At the r2SCAN+rVV10 level, PaHIBr in R3m shows a spectral position of the reflectivity minimum of 580 nm and a reflectivity at the bottom of the spectral dip of 10 %. According to r2SCAN+U, Li6NiBr8 in #225 has an electron effective mass for density of states calculations of 4.3 m0, a NC (300 K) of 2.2e+20 cm⁻³, an energy of the next same-spin conduction band above the lowest conduction band of 0.04 eV, a hole mass of 2.2 m0, a valence-band density-of-states effective mass of 3.1 m0 and a NV (300 K) of 1.3e+20 cm⁻³. At the r2SCAN+rVV10 level, Tl5ScS4 in #12 shows a me*[010] of 0.24 m0, an electron m* at 13° relative to the a–b plane normal of 0.31 m0 and an effective mass of electrons at an angle of 13° to the crystallographic a axis of 2.3 m0. According to HSE06, BaHfOS2 in #123 has a theoretical band gap Eg of 2.03 eV. At the r2SCAN+U level, FeMoSbO6 in #102 shows a largest spin magnetic moment in an atom-centered sphere of 3.40 μ_B and a relative energy of the lowest-lying non-altermagnetic spin structure (lowest altermagnet taken as zero) of -10 meV per magnetic atom. According to r2SCAN, TlHCO2 in #52 has an E above hull of 106 meV per atom, a cohesive energy of the solid of 4.49 eV atom⁻¹, a mass per unit volume of 5.32 g/cm3 and an E_form (SOC) of -0.909 eV atom⁻¹. At the r2SCAN+rVV10 level, BaCa3Pt in #107 shows a plasma frequency ωp of 1.15 eV, a Fermi velocity vF (rms) of 2.20 ×10⁵ m/s, a ρλ of 91.7 ×10⁻¹⁶ Ω m², a minimum plasma energy ħω_p of 1.13 eV, a highest plasma frequency ωp in any direction of 1.18 eV and a resistivity × MFP along the best axis of 89.3 ×10⁻¹⁶ Ω m². At the r2SCAN level, CdNpTiO6 in #163 shows a cell volume per atom of 13.0 A^3/atom. According to r2SCAN+rVV10, Cs4OBrF in #11 has a me* of 0.45 m0. According to r2SCAN, Cu2Mg3Si4O14 in #15 has an electron effective mass for density of states calculations of 5.4 m0, a NC (300 K) of 3.1e+20 cm⁻³, a gap to the next-higher conduction band of 0.17 eV, a hole mass of 8.9 m0, a valence-band density-of-states effective mass of 11 m0 and a NV (300 K) of 9.8e+20 cm⁻³. According to r2SCAN+rVV10, Li2TeI6 in #148 has a theoretical Eg^dir of 2.19 eV and a theoretical fundamental gap including spin–orbit effects of 1.69 eV. According to r2SCAN+U, Zn3Fe2(SeO3)6 in #14 has a number of 3d electrons per zinc atom in filled states of 9.9, an occupied Zn 3d band center relative to the valence band maximum of -4.46 eV, a number of 3d electrons per iron atom in filled states of 5.6, an occupied Fe 3d band center relative to the valence band maximum of -5.75 eV, a number of 4p electrons per selenium atom in filled states of 2.1 and an occupied Se 4p band center relative to the valence band maximum of -4.86 eV. According to r2SCAN+rVV10, TlPb2BrCl4 in #12 has a me*[010] of 0.41 m0, a conduction-band effective mass at 15° from [10−1] of 0.48 m0 and a conduction-band effective mass at 18° from [101] of 0.79 m0. At the r2SCAN shifted to the HSE06 gap + spin-orbit coupling level, ordered W0.5Mo0.5Se2 in #187 shows a n∞ of 3.53, an optical dielectric constant of 12.5, an index of refraction n for 589 nm light of 4.28, a long-wavelength Δn of 0.725, a double refraction for 589 nm light of 1.345 and an absorption threshold for vertical transitions at α = 1 μm⁻¹ of 1.69 eV. At the r2SCAN level, MgCrSn4 in I4/mcm shows an average QTAIM atomic volume of Mg of 6.7 Å³, an average QTAIM atomic volume of Cr of 15.8 Å³ and an average QTAIM atomic volume of Sn of 29.2 Å³. According to r2SCAN, Mg4Pd5Sn6 in #160 has a shear modulus μ of 29.8 GPa, a Young modulus of 80.2 GPa, a Poisson's ratio (μ) of 0.35, a mass per unit volume of 7.02 g/cm3, a B of 86.9 GPa and a Ranganathan–Ostoja-Starzewski anisotropy index of 0.02. At the r2SCAN level, Sr2Re6S11 in R-3c shows a formation enthalpy of -1.02 eV atom⁻¹. At the r2SCAN level, AgPt2S4 in Fd-3m shows a cell volume per atom of 19.3 A^3/atom. According to r2SCAN, Sc2PtSi3 in #69 has a cell volume per atom of 17.4 A^3/atom. According to r2SCAN, MnRhP in #62 has a net spin moment of 1.11 μB/atom. Measurements on MnRhP (P-62m) find a saturation moment per atom of 1.067 μB (single crystal, 2 K, SQUID magnetometry). At the r2SCAN+rVV10 level, C8H10F3N3O3 in #2 shows an E above hull of 228 meV per atom, a cohesive energy of the solid of 4.69 eV atom⁻¹ and a mass per unit volume of 1.65 g/cm3. At the r2SCAN level, Hf6GaSn in #200 (remark: metallic, and in good metals electrons carry most of the heat) shows a Pugh ratio (K/G) of 1.93, a compressional wave velocity of 3.95 km/s, a transverse sound velocity of 2.19 km/s, an average sound velocity of 2.44 km/s, a θD of 264 K and a minimal lattice thermal conductivity (k_min) of 0.61 W/m-K. According to r2SCAN, HfRh4In3 in #139 has a mean imaginary part of the interband dielectric function from 800 to 2500 nm of 20. At the r2SCAN level, Ce4N2Te2S in #12 shows a plasma frequency ωp of 0.82 eV, a Fermi velocity vF (rms) of 0.85 ×10⁵ m/s, a ρλ of 99.9 ×10⁻¹⁶ Ω m², a minimum plasma energy ħω_p of 0.35 eV, a highest plasma frequency ωp in any direction of 1.17 eV and a resistivity × MFP along the best axis of 64.8 ×10⁻¹⁶ Ω m².